Simulation summary

Q: What does HISS give for Zr2CrHf2Mn (space group Cmcm, orthorhombic) (keeping the Zr2CrTi2Mn lattice) (remark: doubtful: it relaxed to a cell whose proportions differ from the given one's by over 8%)?
A: The density of states within about 0.4 eV of the Fermi energy is 0.514 states/eV per atom.

Task: estimate the PBEsol result for Cr6FePd5 (space group Immm, orthorhombic) (remark: doubtful).
Answer: density of states within about 0.4 eV of the Fermi energy 1.052 states/eV per atom, spin polarization near E_F 28.66 % and largest on-site spin moment 2.436 μ_B

Q: What does rVV10 give for C8H6Te2 (space group P21/c, monoclinic) (remark: without LO-TO splitting)?
A: The highest Γ-point phonon frequency is 3131 cm-1.

Q: What does PET-OMat-S (machine-learned potential) give for MnFe2Ga (space group P4/mmm)?
A: The mean atomic volume is 12.2 Å^3/atom.

Q: What does HSE06 give for VCo3 (space group P63/mmc, hexagonal)?
A: The calculated band-gap energy is 0.00 eV.

Task: estimate the HSE06 result for Ca4ZnCu5In2 (space group Amm2, orthorhombic) (keeping the Ca4ZnCu5Al2 lattice).
Answer: calculated band-gap energy 0.00 eV

Task: estimate the GAM result for Cd3AsCl3 (space group Pm, monoclinic).
Answer: effective mass of electrons 0.17 m₀

Q: What does vdW-DF3-opt1 give for CdPb4S5 (space group I4/mmm, tetragonal)?
A: The hole conductivity effective mass (directional harmonic mean) is 0.233 m₀.

Q: What does PET-OMAD-S (machine-learned potential) give for Zr2MoGe2 (space group P4/mbm, tetragonal)?
A: The lowest optical-branch frequency at the BZ center (negative for an imaginary mode) is 93.85 cm-1.

Task: estimate the SevenNet-0 (machine-learned potential) result for fcc Ni (+0.5% isotropic strain within the (110) plane).
Answer: mean atomic volume 10.8 Å^3/atom
Experiment gives unstrained Ni (Fm-3m) a volume of 10.94 Å³/atom (293 K, diffraction).

Task: estimate the HSE06 result for stannite-type CuMn2InSe4 (space group I-42m, tetragonal) (+0.5% uniaxial deformation along [110]).
Answer: mean atomic volume 25.4 Å^3/atom

Q: What does r2SCAN give for P2O3 (space group Cmc21, orthorhombic)?
A: The mean atomic volume is 15.6 Å^3/atom.
As measured, P2O3 (P21/m) has a volume of 16.60 Å³/atom (diffraction).